With r2SCAN+rVV10, we obtain for VCuRb2S4 (space group Fddd) a mean atomic volume of 25.9 Å3/atom. Measurements on it find a volume of 26.55 Å³/atom (293 K, diffraction).
With r2SCAN, we obtain for PbAuCa2 (space group P4/mmm) a mean atomic volume of 26.4 Å3/atom.
Calculations on H4F5Cl (space group Cm) with r2SCAN+D4 yield a mean atomic volume of 11.6 Å3/atom.
Calculations on BiLi3Br6 (space group R3) with r2SCAN yield a mean atomic volume of 26.7 Å3/atom.
With r2SCAN, we obtain for CoMo2B2 (space group P4/mbm) a mean atomic volume of 10.3 Å3/atom.
With r2SCAN+rVV10, we obtain for PdSrK3 (space group P-3m1) a mean atomic volume of 55.8 Å3/atom.
With r2SCAN+rVV10, we obtain for SnAsBr (space group P3m1) a mean atomic volume of 31.8 Å3/atom.
Calculations on cubic ZrOS with r2SCAN+rVV10 yield a mean atomic volume of 15.5 Å3/atom. In the lab, it shows a volume of 15.40 Å³/atom (diffraction).
With r2SCAN+rVV10, we obtain for Na2SrSbH (space group P42/mmc) a mean atomic volume of 23.4 Å3/atom.
Calculations on RbAuP (space group P4/nmm) with r2SCAN+rVV10 yield a mean atomic volume of 32.0 Å3/atom.
Calculations on ZnNaN3Te (space group Aem2) with r2SCAN yield a mean atomic volume of 16.0 Å3/atom.
Calculations on Ru2LaGe2 (space group I4/mmm) with r2SCAN+rVV10 yield a mean atomic volume of 18.6 Å3/atom.